BLYP run on CuIn₂Al₃O₈ (space group Cm) finished: magnetic moment per atom = 0.0 μB per atom
MACE-MPA-0 (machine-learned potential) run on Sn₅SeTe₄ (space group R3̄m), ε_biax = +0.5% in the (0001) plane finished: cell volume per atom = 32 Å^3/atom
HSE06 run on BiSbSe₃ (space group Cm) (remark: doubtful: the step to a band edge, which was taken from another method's bands, may not hold here) finished: calculated direct gap E_g,dir = 0.644 eV
HSE06@PBE run on SnGeO₂ (space group P4/nmm), ε_biax = +1.5% in the (001) plane finished: calculated direct gap E_g,dir = 2.607 eV
r²SCAN run on CdMnTe2 (space group P-3m1) (remark: not the ground state) finished: cell volume per atom = 27 Å^3/atom
PBEsol run on CSi₂N₄ (space group P2₁/m) (remark: without LO-TO splitting) finished: highest-frequency Γ mode without LO–TO splitting = 1197 cm^-1
PBE run on 4H-SiC (space group P6₃mc), +2.4% [11̄00] uniaxial strain (remark: doubtful: the result may have an error that comes from the set-up or the analysis) finished: conduction-band effective mass = 0.34 m_e [experimental value: unstrained SiC (4H, P63mc): electron mass 0.36 m_e (300 K)]
PBEsol run on HfTiSiGe (space group Pmm2) (remark: doubtful: it includes the strain energy of another functional's geometry) finished: enthalpy of formation = -0.5 eV/atom
LDA run on NaZnCO₃F (space group P6̄m2), external pressure of 2 GPa (remark: doubtful) finished: harmonic mean of the directional hole effective masses = 2.465 m_e
PBEsol run on In₂Ga₃N₅ (space group C2) finished: minimum first-shell coordination distance d_min of Ga = 1.949 angstrom, longest Ga bond length in the first coordination shell = 1.971 angstrom
PBEsol run on BaSrTi₂O₆ (space group Fm3̄m) finished: conduction-band effective mass = 0.55 m_e
PBE+D3(BJ) run on MgSn₅O₆ (space group P4mm), +1.5% biaxial strain parallel to (001), zero out-of-plane strain finished: conduction-band effective mass = 0.36 m_e
HSE06@PBE run on Pb₂SiN₂Cl₂ (space group C2/m), external pressure of 4 GPa finished: calculated E_gap = 3.1 eV
MACE-MPA-0 (machine-learned potential) run on Ba₂MnSnO₆ (space group P3̄m1), -0.5% [0001] uniaxial strain finished: cell volume per atom = 16 Å^3/atom
PW91 run on wurtzite ZnS (space group P6₃mc), ε_biax = -1% in the (0001) plane finished: calculated direct gap E_g,dir = 2.043 eV [experimental value: unstrained ZnS (2H, P63mc): band gap 3.91 eV (2 K, gap at Gamma)]
LAK run on HfZrGe2Se8 (space group C222), at 4 GPa finished: density of states within about 0.4 eV of the Fermi energy = 0.451 states/eV per atom
MACE-MPA-0 (machine-learned potential) run on RbLaIrO₄ (space group I4mm), ε_biax = +1% in the (100) plane finished: cell volume per atom = 15 Å^3/atom
PBE run on ZrHf3S8, sheet finished: calculated E_gap = 1.2 eV
r²SCAN run on Ce₂SnS₅ (space group Pbam) finished: highest spin magnetic moment among all atomic sites = 0.828 μ_B [experimental value: ordered moment 1.15 μB (for Ce, in the basal plane, 1.8 K, SQUID magnetometry)]
MACE-MPA-0 (machine-learned potential) run on W₂CGe (space group P6₃/mmc) (remark: without LO-TO splitting) finished: highest-frequency Γ mode without LO–TO splitting = 340 cm^-1
PBEsol run on AgTlSe₂ (space group I4̄m2) finished: enthalpy of formation = 0.0 eV/atom
PBE run on ScVC₂ (space group R3̄m), ε_biax = -1.2% in the (101̄0) plane finished: lattice constant a = 3.077 angstrom, c = 15.23 angstrom, density = 4.833 g/cm^3, average nearest-neighbour interatomic distance = 2.133 angstrom, minimum first-shell coordination distance d_min of V = 2.091 angstrom, longest V bond length in the first coordination shell = 2.111 angstrom
r2SCAN+rVV10 run on ZrO₂ (space group Pca2₁), -3% biaxial strain parallel to (001), zero out-of-plane strain finished: calculated E_gap = 4.4 eV [experimental value: unstrained ZrO2 (phase not stated): band gap 5.8 eV (indirect)]
PET-OMAD-S (machine-learned potential) run on Nb₅V₂C₃N₄ (space group Imm2), ε_biax = -2.4% in the (001) plane finished: strain energy per atom = 19.78 meV per atom, average in-plane stress (σ_xx + σ_yy)/2 (tensile > 0) = -13.13 GPa
MACE-MPA-0 (machine-learned potential) run on NaCrWS₄ (space group P2/m) finished: cell volume per atom = 20 Å^3/atom
PBEsol run on KInP₂S₇ (space group C2), ε_biax = -2.25% in the (001) plane (remark: doubtful) finished: minimum first-shell coordination distance d_min of K = 3.299 angstrom, longest K bond length in the first coordination shell = 3.492 angstrom
PBE run on Ti₃N₂O₃ (space group Cm), +1% biaxial strain parallel to (010), zero out-of-plane strain finished: conduction-band effective mass = 0.90 m_e
LDA run on TaMoS4 (space group P-6m2) finished: cell volume per atom = 18 Å^3/atom
PET-MAD-S 1.6+D3(BJ) (machine-learned potential) run on Ga₃PAs₂ (space group P3m1), P3m1-ordered, unlike-pair fraction 17% finished: cell volume per atom = 22 Å^3/atom
PET-OMAD-S (machine-learned potential) run on In₂BrI (space group Cm), ε_biax = +1% in the (001) plane finished: strain energy per atom = 0.540 meV per atom, average in-plane stress (σ_xx + σ_yy)/2 (tensile > 0) = 0.272 GPa
PBEsol run on Ga2YBN4 (space group Pm) finished: cell volume per atom = 11 Å^3/atom
LDA run on BiSbS₃, free-standing 2D crystal, uniaxially strained in-plane by -0.75%, normal to a shortest lattice vector (remark: doubtful) finished: electron affinity = 5.2 eV